Calculations on beta-Li3PO4 [Pmn21] with DFT (r2SCAN) (remark: without LO-TO splitting) yield a highest optical phonon frequency at Γ of 1055 cm-1. In the lab, Li3PO4 (Pmn21) shows a highest zone-centre phonon of 1093 cm⁻¹ (powder, infrared absorption).
With DFT (PBE), we obtain for TiV2Au5 [Ibam, no. 72] a net magnetic moment μ of 0.00 μ_B/atom.
With DFT (PBE), we obtain for CuAlNBr [R3m, no. 160] (using the CuAlNCl cell parameters) an electronic DOS in a window of about ±0.2 eV centered on the Fermi energy of 0.413 states/eV per atom and a mean Fermi velocity ⟨v_F⟩ of 2.759 10⁵ m/s.
Calculations on Ta [Im-3m, no. 229] with PET-OMat-S (machine-learned potential) yield a polycrystalline shear modulus in the Voigt-Reuss-Hill approximation of 34.41 GPa, a modulus of elasticity (Hill average) of 97.26 GPa, a stiffness matrix element C11 of 226.2 GPa, a stiffness matrix element C12 of 167.9 GPa, a stiffness matrix element C44 of 38.41 GPa and a Poisson's ratio from the Hill-averaged bulk and shear moduli of 0.413. As measured, Ta (Im-3m) has a shear modulus of 69.3 GPa (ultrasonic interferometry at room temperature), a Young's modulus of 189 GPa (bcc), a C11 of 260.9 GPa (single crystal, 300 K), a C12 of 157 GPa (bcc, single crystal, 300 K, adiabatic), a C44 of 82 GPa (bcc, 300 K, adiabatic) and a Poisson's ratio of 0.342 (bcc).
Calculations on Ga2SiO5 [Pnnm, no. 58] (under biaxial strain of +1% in the (010) plane) with SevenNet-l3i5+D3(BJ) (machine-learned potential) yield an atomic volume of 12.0 Å^3/atom.
With DFT (PBEsol), we obtain for Sr3HfTiO7 [I4mm, no. 107] a ΔE_f of -3.29 eV/atom.
Calculations on PdNi3GeSi3 [Pm] with SevenNet-l3i5 (machine-learned potential) yield a ΔE_f of -0.46 eV/atom.
With DFT (PBE), we obtain for ordered W0.5Mo0.5O3 [Pmma, no. 51] (under biaxial strain of -2% in the (100) plane) (remark: doubtful: the gap is so narrow that the bands may be inverted) a hole conductivity effective mass (directional harmonic mean) of 1.652 mₑ.